Calculated properties

compound	space group	case	functional	remark	result	experiment
orthorhombic perovskite SmScO$_3$	-	-	r²SCAN, at 300 K with vibrations	-	equilibrium volume at 300 K (r2SCAN + phonons) 12.81 Å3/atom	volume = 12.70 Å³/atom (diffraction)
monoclinic Gd$_2$CuTiO$_6$	P2$_1$/m	-	derived from displacements and Berry phases for the dielectric response (r²SCAN+U)	-	mean polar phonon frequency 160 cm-1	-
MgGa2GeP4	I-42m	-	HSE06	-	net spin moment 0.00 Bohr magnetons per atom	-
Ti4CN3	R-3m	-	linear response in r²SCAN	-	electron-phonon mass enhancement parameter λ 0.60	-
trigonal Zn$_2$Hf(CN$_2$)N$_2$	P$\bar{3}$m1	-	r2SCAN	-	calculated band-gap energy 0.50 eV	-
orthorhombic SrCuO$_2$	Cmcm	-	r²SCAN+U	-	net spin moment 0.00 Bohr magnetons per atom	-
YMgGa6	P4/mmm	-	r2SCAN	-	formation energy per atom -0.21 eV per atom	-
monoclinic Ag$_2$Mg$_2$Fe(AsO$_4$)$_3$	C2/c	temperature: 300	r²SCAN+U	without scattering by spins	r2SCAN+U Boltzmann-transport lattice thermal conductivity κ$_l$ along the highest-κ direction at 300 K 2.23 W/(m K); κ$_l$,avg (300 K, isotopically pure, BTE, r²SCAN+U) 1.87 W/(m K); BTE-calculated LTC along the a axis at 300 K using r2SCAN+U 2.05 W/(m K); b-axis κ$_L$ at 300 K from the phonon BTE with r2SCAN+U 1.33 W/(m K); lattice thermal conductivity along the c axis at 300 K (BTE, r2SCAN+U) 2.13 W/(m K)	-
rhombohedral Lu$_3$Al(TeO$_6$)(BO$_3$)$_2$	R3	-	HSE06	-	formation energy per atom -2.83 eV per atom	-
rhombohedral KNbMo$_2$Si$_6$N$_{12}$	R32	-	r2SCAN	-	calculated band-gap energy 1.93 eV	-
FeCoGe2	P21	(021) surface	r2SCAN	-	surface formation energy 1.26 J/m²	-
RuCO3	R-3c	-	HSE06+D3	-	calculated smallest direct band-gap energy E$_g$,dir 3.06 eV; density ρ 5.83 g/cc; energy relative to competing phases 72 meV/atom	-
TbB3O6	Pca21	-	r²SCAN, quasi-harmonic to first order	-	r²SCAN linear thermal expansion coefficient α$_c$ at 300 K 4.3 10⁻⁶/K	-
CuAl2Si2As5	C2	(11-1) surface	r2SCAN	may be polar	surface formation energy 0.88 J/m²	-
hexagonal LiB	P6$_3$/mmc	species: Si	r2SCAN	-	driving force (−ΔE) for reaction with solid Si 0.61 eV per Si atom; relative mass increase Δm/m$_0$ for the first Si uptake step 32.5 %	-
ScTi2Ge2N6	R-3m	-	PBEsol	-	volume per atom 10.9 Å3/atom	-
rhombohedral ZnHfN$_2$	R$\bar{3}$m	-	r2SCAN	-	formation energy per atom -1.08 eV per atom	-
tetragonal AlIr$_2$O$_6$	P4$_2$/mnm	-	r2SCAN	-	net spin moment 0.00 Bohr magnetons per atom	-
ZnMoN2	P63mc	(0001) surface, another cut	r2SCAN	may be polar	surface formation energy 2.18 J/m²	-
trigonal CaB$_2$O$_4$	P$\bar{3}$c1	-	r2SCAN	-	density ρ 1.49 g/cc; cohesive energy 6.45 eV per atom	CaB2O4 (calciborite, Pccn): density = 2.885 g/cm³ (X-ray density)
orthorhombic ReRuOsB$_6$	Pmn2$_1$	-	r2SCAN	-	modulus of rigidity (G) 220 GPa; elastic modulus 535 GPa	-
RbZn2InO4	R-3m	-	HSE06	-	volume per atom 13.7 Å3/atom	-
Cu2In9N8	I-4m2	-	r2SCAN	-	density ρ 7.02 g/cc; energy relative to competing phases 69 meV/atom; cohesive energy 3.58 eV per atom; DOS at E$_F$ 0.15 per eV per atom	-
Ba2PtIn2BiAs2	P3m1	-	r²SCAN+rVV10	-	K$_0$ 51 GPa	-